Calculations on Cs2HgClBr3 [Immm, No. 71] ((100) in-plane biaxial strain of -1%) with r²SCAN yield a cell parameter a of 5.567 Å, a unit-cell edge length b of 5.558 Å, a c of 17.38 Å, a ρ_calc of 4.580 g/cm3, an average nearest-neighbor distance ⟨d_NN⟩ of 2.995 Å and a shortest Cl–neighbor distance in the first coordination shell of 2.784 Å.

Calculations on RhCu2 [Fd-3m, No. 227] with AM05 (remark: doubtful: it includes the strain energy of another functional's geometry) yield a heat of formation of 0.1 eV atom⁻¹.

In the lab, N2 (Pa-3) shows a refractive index of 1.21 (film, at 632.8 nm, 20 K, double-laser interferometry during growth). Calculations on alpha-N [Pa-3, No. 205] (1.5 GPa) with HSE06+BSE yield a binding energy E_b of the lowest-energy direct exciton of 5.638 eV and a RI at 589 nm (incl. excitons) of 1.453.

Calculations on GaAlN2 [R-3m] (at 4 GPa) with r²SCAN yield a cell parameter a of 2.907 Å, a c of 14.25 Å, a ρ_calc of 5.956 g/cm3, an average nearest-neighbor distance ⟨d_NN⟩ of 2.042 Å, a shortest Al–neighbor distance in the first coordination shell of 2.027 Å and a d_max from Al to its first coordination shell of 2.027 Å.

With vdW-DF2, we obtain for LaRuC2 [Amm2, No. 38] a DOS within ~0.2 eV of E_F of 0.437 states/eV per atom, a mean magnitude of the group velocity on the Fermi surface of 3.637 10⁵ m/s, a ħω_p (directional average) of 3.514 eV and a direction-averaged resistivity scaling figure of merit (ρ_0λ) of 17.03 10⁻¹⁶ Ω m².

Calculations on SiGeO4 [C2/c, No. 15] with r²SCAN yield an orientationally averaged electronic relative permittivity ε_r,∞ of 2.724 and a zero-frequency electronic refractive index (directional average) of 1.650.

With HSE06, we obtain for ScO2 [C2/m, No. 12] (+1.5% [100] uniaxial strain) (remark: without LO-TO splitting) a top zone-centre optical mode of 1037 cm⁻¹.

Calculations on Hg4SSe2Te [R3m, No. 160] with PET-OMat-S (machine-learned potential) yield a K_0 of 39 GPa.

Calculations on GaTeH [P1, No. 1] with HSE06+D3(BJ) yield a mean atomic volume of 24 Å³/atom.

Experiment gives unstrained ZnSiP2 (chalcopyrite, I-42d) a band gap of 2.1 eV. With PBEsol, we obtain for chalcopyrite ZnSiP2 [I-42d, No. 122] ((001) in-plane biaxial strain of +1%) a calculated E_g of 1.0 eV.

With r²SCAN, we obtain for MgZn4S5 [I-4, No. 82] a mean atomic volume of 20 Å³/atom.

Measurements on Al0.2Ga0.8Sb (alloy, F-43m) find a band gap of 0.94 eV (300 K, cast ingot, p-type 8.6e17 to 2.8e18 cm-3, optical). With HSE06, we obtain for Ga4AlSb5 [R3m, No. 160] a calculated E_g of 0.9 eV.

Calculations on Cu2HgSiSTe3 [Cm, No. 8] with r²SCAN yield a mean atomic volume of 26 Å³/atom.

Calculations on Na2Bi2O2SSe [P4mm] (+0.75% uniaxial strain along [001]) with PET-OMAD-S+D3(BJ) (machine-learned potential) yield a mean atomic volume of 18 Å³/atom.

With r²SCAN, we obtain for TaRh2 [Cmmm] (+0.8% biaxial strain in the (001) plane) (remark: without LO-TO splitting) a top zone-centre optical mode of 234 cm⁻¹.

With PBEsol, we obtain for SrAu5 [F-43m, No. 216] a heat of formation of -0.4 eV atom⁻¹.

Calculations on Pb7Sn3 [C2/m, No. 12] ((001) in-plane biaxial strain of -1%) with PBEsol yield a cell parameter a of 17.24 Å, a unit-cell edge length b of 4.895 Å, a c of 6.945 Å, a ρ_calc of 10.43 g/cm3, an average nearest-neighbor distance ⟨d_NN⟩ of 3.364 Å and a shortest Pb–neighbor distance in the first coordination shell of 3.341 Å.

With HSEsol, we obtain for Mg3CdS4 [P-43m] (-2.25% uniaxial strain along [001], other dimensions held) a calculated minimum direct band gap of 3.782 eV, a strain energy E_s of 3.043 meV/atom and a uniaxial stress σ (positive in tension) of -1.756 GPa.

With r²SCAN, we obtain for Al3Ru2 [P-3m1, No. 164] a mean atomic volume of 15 Å³/atom.

In experiments on unstrained GeO2 (P42/mnm), the electronic permittivity is 4.1 (in the basal plane). In experiments on unstrained GeO2 (tetragonal, rutile, P42/mnm), the refractive index is 2.05. Calculations on rutile GeO2 (sheared by +3.6% between the [001] and [100] axes) with SOGGA yield a lowest optical-branch frequency at the BZ center (negative for an imaginary mode) of 147.8 cm⁻¹, an orientationally averaged electronic relative permittivity ε_r,∞ of 4.390 and a zero-frequency electronic refractive index (directional average) of 2.095.

Calculations on SrMgAg2Si2 [P-3m1, No. 164] with HSE06 (remark: without LO-TO splitting) yield a top zone-centre optical mode of 255 cm⁻¹.

Calculations on C5Ge2Si3 [Imm2, No. 44] with PET-MAD-S 1.6 (machine-learned potential) yield a mean atomic volume of 13 Å³/atom.

Calculations on KAg3ZrSe4 [P-43m, No. 215] (+0.8% [110] uniaxial strain) with PBEsol yield a strain energy E_s of 0.012 meV/atom and a uniaxial stress σ (positive in tension) of 0.017 GPa.

With PBEsol, we obtain for Ir5InAl4 [P4/mmm, No. 123] a heat of formation of -0.8 eV atom⁻¹.